## SrZrRhAl in F-43m
TASK results
mean electron effective mass: 0.25 m_e

## PtLaP in I4_1md
DFT-PBEsol results
bulk modulus: 131 GPa

## MnFe2In in Fm-3m
MS-B86bl results
remark: not the ground state
formation energy: 0.26 eV/atom

## Al4Ni3Fe in P4/mmm, +2.4% biaxial strain in the (100) plane
DFT-HSE06 results
remark: without LO-TO splitting
highest zone-center phonon frequency: 407 cm-1

## Pb3Sn2S2Se3 in R3m, -0.5% biaxial strain in the (11-20) plane
HISS+SOC results
calculated band gap: 0.51 eV

## Ag2Au2Ca2SiGe3 in C2
DFT-r2SCAN results
volume: 19.9 Å³/atom

## Pd2Rb3KH4 in Amm2
optB86b-vdW results
calculated smallest direct gap: 1.160 eV

## ZrTiPt in P4/nmm
BLYP results
volume: 19.0 Å³/atom

## YGe2NbO8 in I-4
DFT-r2SCAN results
density: 5.933 g/cm³
mean distance to the nearest neighbour: 1.834 Å
lattice constant a: 4.868 Å
lattice constant c: 10.75 Å
mean distance from the Y site to its 8 nearest neighbours: 2.312 Å

## GaInSr in P3m1
DFT-PBEsol results
bulk modulus: 27 GPa

## Bi4Te4SeS in P2/m, on the lattice of Sn4Te4SeS
rVV10 results
calculated band gap: 0.00 eV

## Ga2AlBP4 in Amm2
DFT-HSE06 results
volume: 18.1 Å³/atom

## Cu2Sc in P6/mmm
optB88-vdW results
remark: doubtful: it includes the strain energy of another functional's geometry
formation energy: -0.26 eV/atom

## GaBP2 in R3m, +0.5% biaxial strain in the (10-10) plane
DFT-PBEsol results
volume: 15.7 Å³/atom

## Sn4TeS5 in Cm
rVV10 results
density of states within about 0.4 eV of the Fermi level: 0.414 states/eV per atom
shear modulus (Hill average): 13.48 GPa
Young's modulus (Hill average): 36.12 GPa
highest zone-centre vibration of the computed cell: 251.2 cm⁻¹
Poisson's ratio (Hill average): 0.340

## rutile-type osmium(IV) oxide, +5.4% shear strain between [110] and [001]
DFT-r2SCAN results
density of states within about 0.2 eV of the Fermi level: 0.415 states/eV per atom
Drude plasma energy (mean over directions): 3.414 eV
resistivity times mean free path, ρλ (mean over directions): 16.64 10⁻¹⁶ Ω m²
energy relative to the unstrained cell: 11.25 meV/atom
shear stress: 6.251 GPa

## PtSrTeO6 in P312, -4.5% biaxial strain in the (0001) plane
DFT-PBEsol results
volume: 13.6 Å³/atom

## K4IClBr2 in I-4, +2.25% biaxial strain in the (001) plane
HSEsol results
calculated smallest direct gap: 4.980 eV

## Pt3V in Pm-3m, -2% uniaxial strain along [111]
DFT-r2SCAN results
remark: doubtful
mean Fermi velocity: 2.934 10⁵ m/s

## InAsS in P21/m, +1.6% uniaxial strain along [100]
BEEF-vdW results
volume: 24.7 Å³/atom

## K2SCl4Br2 in I4/m
DFT-HSE06 results
calculated band gap: 2.39 eV

## Ga2MgTe4 in R-3m
HISS+SOC results
calculated smallest direct gap: 0.643 eV

## CoW2Ta2 in I4/mmm
r2SCAN+rVV10 results
remark: not the ground state
calculated band gap: 0.00 eV

## Ba2SnOS3 in Immm
DFT-r2SCAN results
remark: doubtful
hole mass (harmonic mean over directions): 0.748 m_e

## RhMo in P4/mmm
PET-OMAD-S (machine-learned potential) results
formation energy: -0.19 eV/atom

## moganite (silicon(IV) oxide) in C2/c, +3% biaxial strain in the (100) plane
HSE12s results
remark: doubtful
volume: 14.0 Å³/atom
measured: unstrained SiO2 (C2/c): volume 12.67 Å³/atom (298 K, diffraction)

## SnSc2MgO6 in R3
AM05 results
mean electronic relative permittivity: 4.261
long-wavelength refractive index (mean over directions): 2.064
birefringence (extraordinary less ordinary index): -0.057

## AuZnKSe2 in Cmme
DFT-PBEsol results
hole mass (harmonic mean over directions): 0.291 m_e
highest zone-centre vibration of the computed cell: 227.8 cm⁻¹

## YInSSe in R3m
DFT-r2SCAN results
hole mass (harmonic mean over directions): 0.287 m_e

## As4Se3Te3 in Cm
rVV10 results
formation energy: -0.06 eV/atom

## Cs2TlIrCl6 in Fm-3m
DFT-HSE06 results
calculated band gap: 3.19 eV

## TaAlSrBaO6 in F-43m
DFT (LDA) results
remark: doubtful: the cell and its end members may not have kept one structure
energy of mixing from Sr2AlTaO6 and Ba2AlTaO6 in the Fm-3m structure: 9.022 meV/atom